First-principles data

Q: What does GGA-PBE give for Ge2O6Ti (space group No. 5) (-3% biaxial strain in the (010) plane)?
A: The mean atomic volume is 15.4 A^3/atom.

Q: What does GGA-PBE give for marcasite-type FeSe2 (remark: doubtful)?
A: The mean atomic volume is 16.6 A^3/atom.
Measurements on it find a volume of 16.61 Å³/atom (diffraction).